DFT results

## calcium cobalt nickel germanide (CaCoNiGe2) (space group P4_2/mmc, No. 131)
PBEsol results
single-crystal elastic constant C12: 48.70 GPa
single-crystal elastic constant C13: 76.52 GPa
single-crystal elastic constant C33: 164.8 GPa
single-crystal elastic constant C44: 63.74 GPa
polycrystalline Poisson's ratio ν (Hill average): 0.273
aggregate compressional wave velocity VP: 5.222 km/s

## Mn3Sn (space group Pm-3m)
PBEsol results
remark: not the ground state
single-crystal elastic constant C12: 120.6 GPa
single-crystal elastic constant C44: 121.2 GPa
maximum local spin moment: 1.997 Bohr magnetons
polycrystalline Poisson's ratio ν (Hill average): 0.351
aggregate compressional wave velocity VP: 4.482 km/s
polycrystalline shear wave velocity: 2.147 km/s
experiment: Mn3Sn (P63/mmc): ordered moment 2.54 μB (single crystal, for Mn, single-crystal neutron diffraction at 300 K)